How well do first-principles methods describe RbSnI3 (Pnma)?

Volume. Calculations give 44.85 Å³/atom with r2SCAN and 44.93 Å³/atom with PBE. Experiment gives 41.84 Å³/atom (diffraction).